Computed values

crystal  space group  system  method  remark  result  expt.
K2PbZrSe4  P2/m  -  HSE  -  calculated largest Eg near the Fermi energy 0.983 eV; calculated gap between the highest occupied and lowest unoccupied levels 0.983 eV  -
TaIrSi  F-43m  -  HSE  -  calculated largest Eg near the Fermi energy 1.451 eV; calculated gap between the highest occupied and lowest unoccupied levels 1.451 eV  -
Zn3Mo2O9  P21/m  Ge substituting for Zn (site 2 of 3), 1 in 6  SOGGA11-X  -  calculated largest Eg near the Fermi energy 5.225 eV; calculated gap between the highest occupied and lowest unoccupied levels 5.225 eV  -
CsCoC4O4  I-4  -  GW (G0W0 from r2SCAN)  -  calculated largest Eg near the Fermi energy 6.405 eV; calculated gap between the highest occupied and lowest unoccupied levels 6.405 eV  -
chalcopyrite zinc germanium arsenide  I-42d  Ni atom occupying a Zn lattice site, dopant: Ni, 10%  LC-ωPBE  doubtful: a hybrid seldom loses a moment, so this one has probably kept a false state from its start  calculated largest Eg near the Fermi energy 3.736 eV; calculated gap between the highest occupied and lowest unoccupied levels 3.736 eV; total spin magnetic moment of the cell 0.002 Bohr magnetons; maximum spin magnetic moment on a single atom 0.195 Bohr magnetons  undoped ZnGeAs2 (I-42d): band gap = 1.15 eV
cesium tetraiodocadmate  P21/m  Al atom occupying a Cd lattice site, 1/4 substitution  DD-RSH-CAM  doubtful  calculated largest Eg near the Fermi energy 2.582 eV  -
PbCO2Cl  C2/m  -  GW (G0W0 from r2SCAN)  -  calculated largest Eg near the Fermi energy 5.185 eV; calculated gap between the highest occupied and lowest unoccupied levels 5.185 eV  -
GeSiN2O  Cc  -  SCAN  -  calculated largest Eg near the Fermi energy 4.372 eV; calculated gap between the highest occupied and lowest unoccupied levels 4.372 eV  -
Ga2AlPAs2  P3m1  neutral vacancy on the Ga sublattice (site 1 of 4), 48 atoms/cell  M08-HX  doubtful: the moment doesn't fit the electron count, so bands are partly filled on this k-mesh  calculated largest Eg near the Fermi energy 0.945 eV; calculated gap between the highest occupied and lowest unoccupied levels 0.000 eV; total spin magnetic moment of the cell 1.5 Bohr magnetons; maximum spin magnetic moment on a single atom 0.352 Bohr magnetons  -
KInO2  R-3m  Si atom occupying an In lattice site, 1/7 substitution  GGA-PBEsol  -  calculated largest Eg near the Fermi energy 1.999 eV; calculated gap between the highest occupied and lowest unoccupied levels 0.000 eV  -
Cd9SnSe8  R3m  long dopant–dopant distance  PBE0-1/3  doubtful  calculated largest Eg near the Fermi energy 1.369 eV; calculated gap between the highest occupied and lowest unoccupied levels 1.369 eV  -
YSc6InN8  R3m  neutral Sc vacancy (site 5 of 6), 48-atom cell  GGA-PBEsol  doubtful: the moment doesn't fit the electron count, so bands are partly filled on this k-mesh  calculated largest Eg near the Fermi energy 0.311 eV; calculated gap between the highest occupied and lowest unoccupied levels 0.000 eV  -
GaAl5P5As  P3m1  neutral P vacancy (site 5 of 5), 48-atom cell  r²SCAN  doubtful: the moment doesn't fit the electron count, so bands are partly filled on this k-mesh  calculated largest Eg near the Fermi energy 0.237 eV; calculated gap between the highest occupied and lowest unoccupied levels 0.000 eV  -
TlGaO2  Ima2  Pb substituting for Tl, 1 in 8  PBEsol+D3(BJ)  -  calculated largest Eg near the Fermi energy 2.101 eV; calculated gap between the highest occupied and lowest unoccupied levels 0.000 eV  -
Ba2SiSe4  Ama2  Ga atom occupying a Si lattice site, 1/4 substitution  SOGGA11  -  calculated largest Eg near the Fermi energy 2.851 eV; calculated gap between the highest occupied and lowest unoccupied levels 0.000 eV  -
CdZn3Se4  P-4m2  -  r2SCAN50  -  calculated largest Eg near the Fermi energy 4.626 eV; calculated gap between the highest occupied and lowest unoccupied levels 4.626 eV  CdZn3Se4 (alloy, F-43m): band gap = 2.46 eV (film, 15 K, photoluminescence)